crystal	symmetry	system	theory	remark	result	expt.
AlBr4	P-1	neutral Li interstitial, 30-atom cell, from the pure elements	PBEsol	doubtful: it includes the strain energy of another functional's geometry	energy of formation -1.7 eV	-
tetragonal Ti3Mo2Ni	P4/mmm	-	HSE06	-	D(E) averaged from about 0.4 eV below to about 0.4 eV above EF 0.856 states/eV per atom	-
monoclinic ordered Ga2S1.5Te1.5	Cm	2D sheet, 1 ML	rVV10	-	cleavage energy Ecl 0.3 J m⁻²	-
orthorhombic W3ReS4Se4	Pmm2	-	r2SCAN	-	D(E) averaged from about 0.4 eV below to about 0.4 eV above EF 0.186 states/eV per atom; spin polarization near the Fermi level 11.75 %; maximum spin magnetic moment on a single atom 0.368 Bohr magnetons	-
tetragonal Sc3AlGe2Se2	I4/mmm	-	SevenNet-0 (machine-learned potential)	doubtful	enthalpy of mixing ΔH_mix from the P4/mmm end members Sc2GeSe and Al2GeSe 42.55 meV/atom	-
monoclinic ordered Ga0.25Al0.75Sb	Cc	neutral aluminum vacancy defect (site 3 of 3), pure-element reservoirs, 32-atom supercell	vdW-DF-cx	doubtful: it includes the strain energy of another functional's geometry	energy of formation 2.4 eV	-
MnPdO4	P21/c	neutral Mn-on-Pd antisite, 36-atom cell	r2SCAN	-	average nearest-neighbor outward relaxation at the defect site -0.081 Å; largest displacement of a host atom 0.121 Å	-
tetragonal ordered Ge0.5Si0.5O2	P-421m	neutral silicon vacancy defect, 24-atom host supercell	PBEsol	doubtful: the moment doesn't fit the electron count, so bands are partly filled on this k-mesh	total magnetic moment per cell 3.641 Bohr magnetons; maximum spin magnetic moment on a single atom 0.498 Bohr magnetons	-
In4P3Sb	Pmm2	neutral Sb vacancy, 32-atom cell	PBEsol	-	total magnetic moment per cell 0.926 Bohr magnetons	-
tetragonal MgTa2Pd9	P4/mmm	neutral tantalum vacancy defect, 24-atom host supercell	HSE12s	-	D(E) averaged from about 0.4 eV below to about 0.4 eV above EF 0.396 states/eV per atom	-
cubic cadmium sulfide	F-43m	-	PET-OMat-S (machine-learned potential)	-	V/N 26 Å³/atom	volume = 24.81 Å³/atom (diffraction)
trigonal CdHgZnSe3	P3m1	neutral mercury vacancy defect (site 1 of 2), 36-atom host supercell	r2SCAN	-	average nearest-neighbor outward relaxation at the defect site -0.277 Å; largest displacement of a host atom 0.296 Å	-
tetragonal BaZnAl3	I-4m2	(1 0 0) slab, 13.4-Å-thick slab	MS0	doubtful: the k-mesh, or the interpolation on it, may be too coarse	D(E) averaged from about 0.2 eV below to about 0.2 eV above EF 0.446 states/eV per atom	-
monoclinic HfTa6Mo2	C2/m	-	rev-vdW-DF2	doubtful: it includes the strain energy of another functional's geometry	formation energy per atom -0.1 eV per atom	-
SrMo6PS7	R-3	far pair	PBEsol	-	D(E) averaged from about 0.4 eV below to about 0.4 eV above EF 0.559 states/eV per atom	-
tetragonal Mg2AgGaSe4	I-42m	-	PBEsol	-	formation energy per atom -0.8 eV per atom	-